[HSE06] orthorhombic GaAgS2: calculated energy gap = 2.42 eV; vs measured: GaAgS2 (Pna21): band gap 2.7 eV (nanostructure, 295 K, optical absorption)
[the study of doping limits (r2SCAN, against HSE06's band edges)] BaTa6O16 (Amm2): n-type doping limit below the CBM = 0.48 eV, p-type pinning energy relative to the VBM = 1.42 eV
[r²SCAN] Sr10La2Cu3O6N6 (Immm): compression modulus = 90 GPa
[r2SCAN+rVV10] Tl3LuIn2Se6 (C2/m): magnetic moment per atom = 0.00 μB per atom
[r²SCAN] tetragonal ZnMg4O5 (No. 87): volume = 9.4 Å³ per atom
[derived from a search for surface states (r2SCAN)] tetragonal Ti4Sr3BaO12 (No. 107) (remark: may differ on a face or cut of like energy; a learned potential puts a cut that couldn't be used 0.16 J/m² lower): bulk bandgap retention at the surface with a semilocal functional = 95 %
[r²SCAN] tetragonal Tl2Pd5Y (No. 139): formation energy = -0.43 eV atom⁻¹
[r²SCAN] Fe7Rh6 (R-3): volume = 13.3 Å³ per atom
[HSE06] monoclinic Hf7Li8N12 (No. 12): calculated smallest direct gap = 2.68 eV, calculated band-gap energy (incl. SOC) = 2.14 eV
[r²SCAN] tetragonal AuAg32Li7F40 (No. 75): volume = 13.1 Å³ per atom
[GGA-PBEsol] trigonal Ga3InHf10C6Sb (No. 156): mass density = 11.43 g/cm3, E_compound − E_competing phases = 25 meV/atom, total DOS at the Fermi energy = 0.29 per eV per atom
[r²SCAN] orthorhombic Zr4Sc3MnN8 (No. 21), H interstitial (H_i): binding energy (BE) of one additional H atom = -1.50 eV, excess volume of the cell with one added H atom over the pristine cell = 3.4 Å3, change in total magnetic moment of the cell on adding one H atom = 0.12 μ_B
[HSE06] trigonal La2KAsSe2 (No. 164): calculated smallest direct gap = 1.97 eV, calculated band-gap energy (incl. SOC) = 1.41 eV
[HSE06] tetragonal TiPb2O4 (No. 135): calculated energy gap = 2.64 eV
[r²SCAN] monoclinic CoBaS2 (No. 11): volume = 23.1 Å³ per atom; vs measured: CoBaS2 (Cmme): volume 23.35 Å³/atom (295 K, diffraction)
[r²SCAN] hexagonal AuBaAs (No. 194): compression modulus = 58 GPa
[r²SCAN] cubic Zn4Ir3Ni (No. 229): magnetic moment per atom = 0.08 μB per atom
[r²SCAN] hexagonal Pd6BaCsSi2 (No. 191): shear modulus μ = 8 GPa, E = 21 GPa
[HSE06] hexagonal Al3DyC3 (No. 194) (remark: 4f levels left out): calculated smallest direct gap = 1.53 eV, calculated band-gap energy (incl. SOC) = 0.47 eV
[r2SCANh] trigonal Ca24IrSb7B8O24 (No. 164): volume = 17.9 Å³ per atom
[r²SCAN] monoclinic AlTa4SiB4 (No. 13): magnetic moment per atom = 0.00 μB per atom
[r²SCAN] rhombohedral Cu3Ba (No. 160): formation energy = 0.12 eV atom⁻¹
[r²SCAN] tetragonal PdRb2Si5S12 (No. 125): formation energy = -0.90 eV atom⁻¹
[r²SCAN] monoclinic Ni31B30 (No. 12), (010)-oriented surface, no spin: specific surface energy = 1.04 J/m^2